## alpha-LiFeO2-type lithium indate, +3.6% equibiaxial strain in (100)
PET-OMat-S (machine-learned potential) results
V/N: 11.8 A^3/atom

## CuSn5O6 (space group No. 99), -1.2% equibiaxial strain in (001)
LDA results
calculated energy band gap: 0.00 eV

## L12 Fe3Ge
LDA results
density of states within about 0.2 eV of the Fermi energy: 0.958 states/eV per atom
spin polarization around the Fermi energy: -51.34 %
highest spin magnetic moment among all atomic sites: 2.015 Bohr magnetons
measured: ordered moment 2.2 μB (for Fe, magnetization and Mossbauer spectroscopy)

## Ba2TiSi2O8 (space group P4bm), +3% biaxial strain in the (001) plane
MACE-MPA-0 (machine-learned potential) results
strain-induced change in total energy: 18.03 meV/atom
⟨σ∥⟩ (tension positive): 6.205 GPa

## PbSi3C2Ge2 (space group No. 156)
r²SCAN+rVV10 results
remark: doubtful: it includes the strain energy of another functional's geometry
formation enthalpy: 0.27 eV/atom

## IrAsS (space group Pmn21)
PET-MAD-S 1.6 (machine-learned potential) results
bulk modulus: 152 GPa

## Na4ZrCO6 (space group No. 5), +3% equibiaxial strain in (010)
PBE0@PBE results
calculated direct band gap: 5.780 eV

## Li8BaSrB4O12 (space group No. 65)
PBE results
conduction-band effective mass: 0.61 m_e

## face-centered cubic molybdenum
r2SCAN results
density of states within about 0.2 eV of the Fermi energy: 1.107 states/eV per atom
average vF: 5.923 10⁵ m/s

## Ti2Si4C5 (space group R-3m)
r²SCAN+SOC results
density of states within about 0.4 eV of the Fermi energy: 0.223 states/eV per atom

## CoNiGeSi (space group No. 47), pressurized to 6 GPa
PBEsol results
density of states within about 0.2 eV of the Fermi energy: 0.559 states/eV per atom
average vF: 4.690 10⁵ m/s

## KCo2Hg9 (space group No. 191)
MACE-MPA-0 (machine-learned potential) results
V/N: 25.1 A^3/atom

## Mg2ZnO3 (space group C2/m)
PBE+D3 results
remark: doubtful: it includes the strain energy of another functional's geometry
formation enthalpy: -2.30 eV/atom

## In3GaTe2Se2 (space group No. 156), -1.5% uniaxial strain parallel to [1-100]
PBE+D3(BJ) results
lattice parameter a: 4.078 Å
unit cell dimension c: 16.88 Å
crystallographic density Dx: 5.598 g/cm³
mean distance to the closest neighbouring atom: 2.692 Å
min. Ga–1NN distance: 2.623 Å
maximum first-shell bond length around gallium: 2.689 Å

## SnGe3O8 (space group C2/m)
LDA results
conduction-band effective mass: 0.23 m_e

## Sn2Ge3 (space group No. 166), +1.6% equibiaxial strain in (0001)
PBE results
density of states within about 0.2 eV of the Fermi energy: 0.084 states/eV per atom
strain-induced change in total energy: 4.605 meV/atom
⟨σ∥⟩ (tension positive): 1.650 GPa

## MgAl (space group No. 166)
MACE-MPA-0 (machine-learned potential) results
formation enthalpy: 0.03 eV/atom

## Na2ReMoO6 (space group No. 148), +3.6% shear deformation between [1-100] and [0001]
PBE results
mean distance to the closest neighbouring atom: 2.073 Å
min. Re–1NN distance: 1.923 Å
maximum first-shell bond length around rhenium: 1.961 Å

## AuIn4 (space group No. 68), +1% equibiaxial strain in (010)
r2SCAN results
density of states within about 0.2 eV of the Fermi energy: 0.373 states/eV per atom
⟨σ∥⟩ (tension positive): 0.616 GPa

## SiGe (space group No. 194)
PBEsol results
density of states within about 0.2 eV of the Fermi energy: 0.345 states/eV per atom
average vF: 11.72 10⁵ m/s
E − E(Cm): 256.5 meV/atom

## HfTaNb2N4 (space group No. 25), (001) in-plane biaxial strain of -1.5%, no out-of-plane cell relaxation
PET-OMat-S (machine-learned potential) results
strain-induced change in total energy: 12.27 meV/atom
⟨σ∥⟩ (tension positive): -12.13 GPa

## InAlSb2 (space group No. 156)
CHGNet 0.3.0 (machine-learned potential) results
V/N: 33.2 A^3/atom

## MnFeAs (space group P4/nmm), +3% uniaxial strain along [110]
PET-OMat-S (machine-learned potential) results
strain-induced change in total energy: 5.735 meV/atom
uniaxial normal stress (compression negative): 4.330 GPa

## YSc2InN4 (space group No. 47)
MACE-MPA-0 (machine-learned potential) results
bulk modulus: 179 GPa

## ZrZn3 (space group No. 221), lattice parameters set to TiZn3 values
PBEsol results
calculated energy band gap: 0.00 eV

## lithium bromide (space group No. 225), lattice parameters set to LiCl values
HSE06@PBE results
calculated energy band gap: 6.86 eV
measured: unstrained LiBr (rock salt, Fm-3m): band gap 7.6 eV (mostly low-temperature values)

## Al8P7As (space group No. 25)
PBEsol results
V/N: 20.8 A^3/atom

## MoSeTe, sheet, in-plane uniaxial ε = -0.75%, ⊥ shortest lattice translation
PET-OMat-S (machine-learned potential) results
strain-induced change in total energy: 0.432 meV/atom
uniaxial stress (tension positive): -0.576 N/m

## Cd2ZnS3 (space group No. 119), +1% uniaxial strain parallel to [100]
r2SCAN results
direction-averaged hole mass mh (harmonic mean): 0.391 m_e
strain-induced change in total energy: 0.439 meV/atom
uniaxial normal stress (compression negative): 0.591 GPa

## Ba2CrSO6 (space group I4/mmm)
PBE+U results
lattice parameter a: 5.492 Å
unit cell dimension c: 8.413 Å

## Nd3Cr2Si7 (space group No. 166)
PBE results
formation enthalpy: -0.30 eV/atom

## SbVC2 (space group No. 186)
r2SCAN results
remark: doubtful: the gap is so narrow that the bands may be crossed or inverted
calculated direct band gap: 0.815 eV